Task: estimate the revPBE result for GaO$_3$Y (R32, No. 155).
Answer: ΔE$_f$ -2.42 eV atom⁻¹

Q: What does PBEsol+D3(BJ) give for a 2D sheet of Ga$_3$In$_3$S$_2$Se$_4$ (Cm, No. 8) (layer count 2)?
A: The computed VBM–CBM gap is 1.15 eV.

Q: What does DFT (PBEsol) give for the point defect Mo$_\text{Zr}$ in FeV$_3$Zr$_2$ (R$\bar{3}$m, No. 166) (1 in every 8 substituted)?
A: The ΔE$_{sub}$ is 0.33 eV.

Q: What does r2SCAN+rVV10 give for the (0 1 0) surface of N$_6$Ti$_5$Zr (C2/m, No. 12) (film thickness 9.2 Å)?
A: The computed VBM–CBM gap is 0.00 eV.

Task: estimate the r2SCAN+SOC result for a neutral Ti-on-Hf antisite (site 1 of 2) in Hf3ZrTi2N6 (P-1) (24-atom cell).
Answer: DOS within ~0.4 eV of E$_F$ 0.384 states/eV per atom

Task: estimate the r2SCAN meta-GGA result for the neutral point defect Pd$_\text{Pt}$ (site 1 of 2) in NiPd$_2$PtSi$_4$ (Pm, No. 6) (32-atom host supercell).
Answer: DOS within ~0.4 eV of E$_F$ 0.263 states/eV per atom

Task: estimate the MACE-MPA-0 (machine-learned potential) result for the neutral point defect H$_\text{i}$ in β-N$_4$Si$_3$ (28-atom simulation cell, Si-rich chemical potentials).
Answer: E$_f$ 0.46 eV

Q: What does DFT-LDA give for a 2D sheet of BrGePSn?
A: The computed VBM–CBM gap is 0.78 eV.

In the lab, Th (Fm-3m) shows a volume of 32.86 Å³/atom (diffraction).
Q: What does PET-MAD-S 1.6 (machine-learned potential) give for Th (Fm$\bar{3}$m, No. 225)?
A: The average volume per atom is 30.7 Å³ per atom.

Q: What does PBE+D3(BJ) give for a sheet of 1T-TiSe2 (P-3m1) (3 layers)?
A: The average nearest-neighbor distance is 2.543 angstrom, the distance between the outermost atomic planes is 14.99 angstrom and the mean interlayer d-spacing is 5.924 angstrom.

Task: estimate the PBE0@PBE result for the (001) surface of HfOS (P213) (11.3 Å film).
Answer: computed VBM–CBM gap 4.03 eV

Q: What does DFT (PBEsol) give for the (10$\bar{1}$0) surface of GaGdMg (P$\bar{6}$2m, No. 189) (film thickness 18.8 Å) (remark: doubtful)?
A: The DOS within ~0.2 eV of E$_F$ is 0.647 states/eV per atom and the spin polarisation of the electronic states near the Fermi level is -26.31 %.

Q: What does DFT (PBEsol) give for the point defect I$_\text{Te}$ in rhombohedral GeTe (1 in every 16 substituted)?
A: The unit-cell edge length a is 4.151 angstrom, the unit-cell parameter c is 10.47 angstrom, the mean distance between the dopant and its 6 nearest neighbours is 3.077 angstrom and the relative change in volume per atom is 0.119 %.

Task: estimate the BLYP result for β1-HV$_2$.
Answer: DOS within ~0.4 eV of E$_F$ 0.709 states/eV per atom

Task: estimate the PBE+D3(BJ) result for a 2D sheet of SbScSe$_2$Te (R3m, No. 160) (layer count 2) (remark: doubtful).
Answer: E$_{vac}$ − E$_{CBM}$ 5.55 eV

Q: What does DFT-LDA give for the (11-20) surface of GeSiCSn (P3m1) (5.6 Å film)?
A: The work function Φ is 5.17 eV.

Q: What does PBE+D3 give for a (10$\bar{1}$0)-oriented film of TeZn (~11 Å thick, outermost Te replaced by S)?
A: The ionization energy is 5.34 eV.

Task: estimate the DFT (PBEsol) result for AgAuCu$_2$In$_8$ (P422, No. 89).
Answer: average volume per atom 20.3 Å³ per atom

Q: What does r2SCAN meta-GGA give for the (11$\bar{2}$0) surface of GeSi$_2$Sn (P3m1, No. 156) (film thickness: 8.1 Å, termination: H)?
A: The computed VBM–CBM gap is 1.65 eV.

Task: estimate the DFT (PBE) result for the (0 1 0) surface of Bi$_2$Sb$_2$Se$_3$Te$_3$ (Cm, No. 8) (film thickness 6.3 Å).
Answer: ionization energy 4.86 eV

Q: What does DFT (PBEsol) give for the (11$\bar{2}$0) surface of Al$_2$NP (R3m, No. 160) (film thickness 8.7 Å)?
A: The E$_{vac}$ − E$_{CBM}$ is 4.34 eV.

In experiments on undoped O2Si (P42/mnm), the optical gap is 8.75 eV (single crystal, 290 K, optical absorption threshold).
Task: estimate the DFT (PBEsol) result for the neutral point defect Vac$_\text{Si}$ in stishovite (O$_2$Si) (biaxially strained by +1.5% in the (001) plane, cell of 24 atoms) (remark: doubtful: the moment doesn't fit the electron count, so bands are partly filled on this k-mesh).
Answer: computed largest energy gap near the Fermi level 5.210 eV and computed occupied-unoccupied gap 0.000 eV

Task: estimate the TPSS result for a neutral Si vacancy (next to 4 Ge, 1 Mo, 1 Si and 4 W) in W2MoGe2Si4 (Imm2) (27-atom cell).
Answer: DOS within ~0.4 eV of E$_F$ 0.367 states/eV per atom

Q: What does HSE06 hybrid DFT give for K2MnPI (Ima2) (remark: not the ground state)?
A: The computed largest energy gap near the Fermi level is 1.516 eV, the computed occupied-unoccupied gap is 1.516 eV and the maximum local spin moment is 4.237 Bohr magnetons.